{"compound": "VMoCo2Si2", "space_group": "Pmn21", "method": "PBEsol", "average volume per atom [Å³/atom]": 12.0}
{"compound": "omeiite (OsAs2)", "space_group": "Pnnm", "method": "GW (G0W0 from PBE)", "calculated smallest valence-to-conduction band gap at the same k-point [eV]": 1.258}
{"compound": "tungsten mononitride (WN)", "space_group": "P6₃mc", "method": "r²SCAN", "remark": "without LO-TO splitting", "ω_max(Γ) [1/cm]": 713}
{"compound": "Ba2TiSnO6", "space_group": "P4mm", "system": "-1% biaxial strain in the (001) plane", "method": "PBE", "out-of-plane strain normal to (001) [%]": 0.962}
{"compound": "AuCo₂Ge₂", "space_group": "Pmma", "method": "PBE", "net magnetization [Bohr magnetons per atom]": 0.03}
{"compound": "TaHf₅N₆", "space_group": "P2/m", "method": "LDA", "average DOS within approximately ±0.4 eV of the Fermi level [states/eV per atom]": 0.305}
{"compound": "KO₄Cl", "space_group": "F4̄3m", "experiment": "KO4Cl (Pnma): band gap 6.0 eV (approximate value)", "method": "HSE06@PBE", "calculated smallest valence-to-conduction band gap at the same k-point [eV]": 7.006}
{"compound": "TaCrTe₄", "system": "2D slab", "method": "PBEsol", "net magnetization [Bohr magnetons per atom]": 0.43}
{"compound": "HgCd₄Te₅", "space_group": "Imm2", "experiment": "HgCd4Te5 (alloy, F-43m): band gap 1.05 eV (300 K, optical transmission)", "method": "PBE+D3", "calculated VBM–CBM gap [eV]": 0.34}
{"compound": "molybdenum monoarsenide (MoAs)", "space_group": "I4₁md", "method": "PW91", "average DOS within approximately ±0.2 eV of the Fermi level [states/eV per atom]": 0.735, "average band velocity magnitude at EF [10⁵ m/s]": 3.301}
{"compound": "YbTe", "space_group": "Fm-3m", "method": "HSE06", "remark": "4f levels left out", "calculated smallest valence-to-conduction band gap at the same k-point [eV]": 3.143}
{"compound": "Nb₃HfN₄", "space_group": "Pm3̄m", "method": "PBEsol", "bulk modulus B [GPa]": 324}
{"compound": "NiCoPd", "space_group": "P6̄m2", "method": "EAM (force field)", "remark": "without LO-TO splitting", "ω_max(Γ) [1/cm]": 276}
{"compound": "W₂GeSiO₈", "space_group": "Cmm2", "method": "PBE", "density ρ [g/cm3]": 8.130, "mean nearest-neighbor separation [Å]": 1.869, "length of lattice vector a [Å]": 6.270, "lattice parameter b [Å]": 6.289, "cell parameter along the c axis [Å]": 6.178, "W-site bond length averaged over the 6 nearest neighbours [Å]": 2.028}
{"compound": "Si₂GeSn", "space_group": "R3m", "method": "LDA+SOC", "average DOS within approximately ±0.2 eV of the Fermi level [states/eV per atom]": 0.074}
{"compound": "Ni₂Rb₂O₃F₂", "space_group": "C2/m", "method": "PBE+U", "average volume per atom [Å³/atom]": 18.4}